| Compound | Space group | Functional | Result | experiment |
|---|---|---|---|---|
| AuCu3-type YbSn₃ | - | r2SCAN meta-GGA | ΔE_f -0.4 eV atom⁻¹ | formation enthalpy = -42.1 kcal/mol (AuCu3 type) |
| CsRbBr6 | I422 | HSE06 hybrid DFT | calculated energy band gap 3.1 eV | - |
| KLa₂CuTeS₃ | R3m | r2SCAN meta-GGA | volume 28 A^3/atom | - |
| Tl₂ThSnTe₄ | C2/m | PBEsol, quasi-harmonic to first order | average linear thermal expansion coefficient at 300 K (PBEsol) 19.2 ppm/K; Grüneisen γ (PBEsol, 300 K) 1.58; (∂P/∂T)_V at 300 K from PBEsol 1.86 MPa/K | - |
| PbBr2 | I41/amd | r2SCAN meta-GGA | volume 40 A^3/atom | PbBr2 (Pnma): volume = 30.34 Å³/atom (diffraction) |
| KScS₂ | R3̄m | r²SCAN+rVV10 | volume 23 A^3/atom | volume = 22.76 Å³/atom (292 K, diffraction) |
| Ba₂AuHgSb₂ | P6̄m2 | r²SCAN+rVV10 | ΔE_f -0.9 eV atom⁻¹ | - |
| RbGaH4 | F-43m | r2SCAN meta-GGA | D_calc 2.46 g/cm3; decomposition energy (negative if stable) 25 meV atom⁻¹; crystal binding energy relative to isolated atoms 2.39 eV atom⁻¹ | - |